formula & symmetry & functional & result & measured \\
\hline
Mn$_{10}$Tb$_3$Na$_{23}$O$_{36}$ & P1, no. 1 & r2SCAN+U & calculated density 4.49 g/cm3; E$_{hull}$ (compound itself excluded from the hull) 36 meV per atom & - \\
Fe3CoSi4 & R3 & r²SCAN & bulk modulus 224 GPa & - \\
SnMgLi$_5$Sb & R3m, no. 160 & HSE06 & calculated smallest valence-to-conduction band separation at the same k-point 1.24 eV & - \\
FeNiCsF$_6$ & P$\bar{4}$m2, no. 115 & r2SCAN+U & current spin polarization P (maximized over direction) 0.0 %; max. AM spin splitting 0.00 eV; mean altermagnetic spin-splitting energy ⟨ΔE⟩ 0.000 eV; stabilization energy of the best altermagnetic state over the best non-altermagnetic state 0.0 meV per magnetic atom & - \\
Mn$_2$CsPO & I4mm, no. 107 & r2SCAN+rVV10 & max. AM spin splitting 0.79 eV; mean altermagnetic spin-splitting energy ⟨ΔE⟩ 0.364 eV; stabilization energy of the best altermagnetic state over the best non-altermagnetic state 0.0 meV per magnetic atom & - \\
BiLuSe$_3$ & P2$_1$/m, no. 11 & HSE06 & calculated smallest valence-to-conduction band separation at the same k-point 2.15 eV & - \\
TiMnCl$_4$ & C2/c, no. 15 & r2SCAN+U & calculated density 2.85 g/cm3; E$_{hull}$ (compound itself excluded from the hull) 75 meV per atom & - \\
Cu$_2$S (copper(I) sulfide) & P$\bar{1}$, no. 2 & r²SCAN & net spin moment 0.00 μB per atom & - \\
Cr$_2$SbO$_6$ & P$\bar{3}$1c, no. 163 & r²SCAN & atomic volume 10.2 Å³ per atom & - \\
YOBr (yttrium oxybromide) & P4/nmm, no. 129 & r²SCAN & calculated density 4.84 g/cm3 & - \\
AsSeI & C2/m, no. 12 & r²SCAN & atomic volume 31.0 Å³ per atom & AsSeI (P21/c): volume = 30.09 Å³/atom (diffraction) \\
Hg$_2$BiCsCl$_6$ & Pc, no. 7 & r2SCAN+rVV10 & atomic volume 30.0 Å³ per atom & - \\
CrTlBr$_3$ & C2/c, no. 15 & r2SCAN+rVV10 & calculated energy band gap 0.86 eV & - \\
FeMn$_3$Ta$_2$ & P6$_3$/mmc, no. 194 & r²SCAN & atomic volume 13.6 Å³ per atom & - \\
ZnCu$_2$B$_2$S$_5$ & P1, no. 1 & HSE06 & calculated smallest valence-to-conduction band separation at the same k-point 3.14 eV & - \\
Co$_2$TeO$_6$ & P2, no. 3 & r2SCAN+U & ΔE$_f$ -1.14 eV per atom & - \\
YbPSO$_7$ & P1, no. 1 & r²SCAN & ΔE$_f$ -2.31 eV per atom & - \\
MoSmO$_3$ & Pnma, no. 62 & r2SCAN+U & atomic volume 12.8 Å³ per atom & - \\
PtLu$_2$ & Pnma, no. 62 & r²SCAN & shear modulus G 29 GPa; Young's modulus E 77 GPa & - \\
NaAu2P & P4/nmm & HSEsol & calculated density 8.88 g/cm3; E$_{hull}$ (compound itself excluded from the hull) -33 meV per atom & - \\
BaVO2 & P4/mmm & r2SCAN+U & atomic volume 15.7 Å³ per atom & - \\
Nb$_5$P$_3$N & P6$_3$/mcm, no. 193 & r²SCAN & net spin moment 0.00 μB per atom & - \\
RbFeO$_2$ (rubidium ferrite) & I$\bar{4}$2d, no. 122 & r2SCAN+U & calculated smallest valence-to-conduction band separation at the same k-point 3.63 eV & - \\
Co2Fe2As3S5 & P1 & r²SCAN & calculated smallest valence-to-conduction band separation at the same k-point 0.68 eV & - \\